First-principles data

| formula | space group | case | experiment | theory | result |
|---|---|---|---|---|---|
| Pt | Im-3m | - | Pt (Fm-3m): volume = 15.08 Å³/atom (diffraction) | DFT (LDA) | mean atomic volume 14.9 Å³/atom |
| BaSrHf2O6 | P4/mmm | - | - | PBE0@PBE | calculated VBM–CBM gap 6.11 eV |
| TaInS2 | P63/mmc | - | - | DFT-PBE | formation energy per atom -0.87 eV per atom |
| BiSbSe3 | - | 2D sheet, isotropic in-plane strain of +1.2% | - | SevenNet-0 (machine-learned potential) | strain energy E_s 1.565 meV per atom; mean in-plane 2D stress (positive = tensile) 0.681 N/m |
| CoAg2 | Fm-3m, no. 225 | - | - | SevenNet-0 (machine-learned potential) | softest optical mode frequency at q = 0 (negative if unstable) 107.8 cm⁻¹ |
| luzonite AlGa3As4 | P-43m | - | Ga0.75Al0.25As (alloy, F-43m): band gap = 1.81 eV (film, 300 K, direct, reflectivity) | HSE06@PBE | calculated VBM–CBM gap 1.55 eV |
| WMoO5 | Amm2, no. 38 | +3.6% equibiaxial strain in (001) | - | DFT-PBE | average DOS within approximately ±0.2 eV of the Fermi level 0.485 states/eV per atom |
| AuHg | P63/mmc, no. 194 | - | - | DFT-PBE | mean atomic volume 24.0 Å³/atom |